First-principles data

Measurements on unstrained SiC (R3m) find a volume of 10.35 Å³/atom (diffraction). Within GFN1-xTB (tight binding), SiC in Pmm2 (+4.5% (100) biaxial strain) (remark: doubtful: it relaxed to a cell whose proportions differ from the given one's by over 8%) is found to have a V/N of 11.9 A^3/atom.
Measurements on SrPbO3 (Pnma) find a volume of 14.54 Å³/atom (diffraction). SrPbO3 in I4/mcm was studied in SevenNet-0 (machine-learned potential), where its V/N equals 15.4 A^3/atom.
Within DFT (PBE), Sr2TiRuO6 in I4/m is found to have a V/N of 12.2 A^3/atom.
Measurements on BiBr3 (C2/m) find a volume of 36.37 Å³/atom (diffraction). BiBr3 in C2/m was studied in PBE+D3(BJ), where its V/N equals 35.6 A^3/atom.
Within DFT (LDA), MgZn2PSb in P4mm is found to have a V/N of 20.7 A^3/atom.
Within DFT (r2SCAN), Ge2SeTe in P4/mmm is found to have a V/N of 24.5 A^3/atom.
In the lab, Pd (Fm-3m) shows a volume of 14.75 Å³/atom (diffraction). Within DFT (LDA), fcc Pd is found to have a V/N of 14.2 A^3/atom.
ordered Si0.5Ge0.5 in Imm2 was studied in SevenNet-0 (machine-learned potential), where its V/N equals 22.0 A^3/atom.